First-principles data

crystal & space group & method & remark & cell volume per atom [Å3/atom] & observed \\
\hline
ordered CdTe$_{0.5}$Se$_{0.5}$ & P-4m2, no. 115 & r²SCAN & - & 32 & - \\
HfSiC$_{2}$ & P6$_{3}$mc, no. 186 & PET-OMat-S (machine-learned potential) & - & 13 & - \\
ordered Sb$_{2}$Se$_{1.5}$Te$_{1.5}$ & Cm, no. 8 & PBE+D3(BJ) & - & 29 & - \\
Pd$_{2}$Zn & Pnma, no. 62 & GGA-PBE & - & 15 & - \\
ordered ScIn$_{0.5}$Ga$_{0.5}$O$_{3}$ & R3, no. 146 & GGA-PBE & - & 12 & - \\
Ir$_{4}$NiPd$_{3}$Ge$_{3}$Si$_{5}$ & Pm, no. 6 & GGA-PBEsol & - & 14 & - \\
Zr$_{6}$FeTe$_{2}$ & P-62m, no. 189 & GGA-PBEsol & - & 20 & - \\
CoPdSi$_{2}$ & P2$_{1}$, no. 4 & GGA-PBE & - & 13 & - \\
ordered Sn$_{0.5}$Ge$_{0.5}$O$_{2}$ & Cmmm, no. 65 & PET-OMat-S+D3(BJ) (machine-learned potential) & - & 11 & - \\
B3 ZnO & - & SevenNet-l3i5 (machine-learned potential) & - & 12 & ZnO (P63mc): volume = 11.80 Å³/atom (diffraction) \\
ordered InAs$_{0.25}$P$_{0.75}$ & P-43m, no. 215 & PET-OMat-S (machine-learned potential) & - & 27 & - \\
Ni$_{4}$Pt$_{2}$Si$_{3}$ & Amm2, no. 38 & GGA-PBE & - & 13 & - \\
In2GaAlN4 & Pm & GGA-PBE & - & 13 & - \\
BaSrZrTiO6 & I-4 & rigid-ion Morse (force field) & doubtful & 13 & - \\
h-ScN & - & SevenNet-0 (machine-learned potential) & - & 13 & ScN (Fm-3m): volume = 11.46 Å³/atom (diffraction) \\
ZnTlGaO4 & R3m & SevenNet-0+D3(BJ) (machine-learned potential) & - & 13 & - \\
RbO & Immm, no. 71 & RPBE & - & 25 & - \\
Al$_{2}$PCl & Pmn2$_{1}$, no. 31 & RPBE+D3 & - & 25 & - \\
beta-InSe & P6$_{3}$/mmc, no. 194 & PET-OMat-S+D3(BJ) (machine-learned potential) & - & 30 & - \\
ScAlO3 & R-3 & SevenNet-l3i5 (machine-learned potential) & - & 10 & ScAlO3 (Pnma): volume = 9.30 Å³/atom (283 K, diffraction) \\
CdMnTe2 & P312 & GGA-PBE & not the ground state & 27 & - \\
RhCo & C2/m & SevenNet-0 (machine-learned potential) & - & 13 & - \\
SrSn4 & Cmcm & GGA-PBE & - & 30 & volume = 28.32 Å³/atom (293 K, diffraction) \\
Al$_{6}$Sb$_{5}$As & P31m, no. 157 & GGA-PBEsol & - & 28 & - \\
CaCoNiAs$_{2}$ & I-4m2, no. 119 & GGA-PBEsol & - & 16 & - \\
rock-salt InN & - & PET-OMAD-S (machine-learned potential) & - & 13 & InN (P63mc): volume = 15.39 Å³/atom (diffraction) \\
YCI & C2/m, no. 12 & LDA & - & 23 & volume = 24.03 Å³/atom (diffraction) \\
TaNbW2Te8 & Pm & GGA-PBE & - & 28 & - \\
rock-salt HfN & Fm-3m & GGA-PBE & - & 12 & volume = 11.53 Å³/atom (diffraction) \\
NaCu$_{4}$SO$_{3}$ & P3m1, no. 156 & MACE-MPA-0 (machine-learned potential) & - & 13 & - \\
Ta$_{2}$VC$_{3}$ & Immm, no. 71 & GGA-PBEsol & - & 10 & - \\
InS & C2/m, no. 12 & r2SCAN+D4 & - & 24 & InS (Pnnm): volume = 23.29 Å³/atom (diffraction) \\